Compound	Space group	Case	Method	Remark	Cell volume per atom [A^3/atom]	expt.
C18H8N4O2	P2_1/c, monoclinic	at 1 GPa	MACE-MPA-0+D3(BJ) (machine-learned potential)	doubtful: it relaxed to a cell whose proportions differ from the given one's by over 8%	9	C18H8N4O2 (P21/c) at ambient pressure: volume = 10.16 Å³/atom (296 K, diffraction)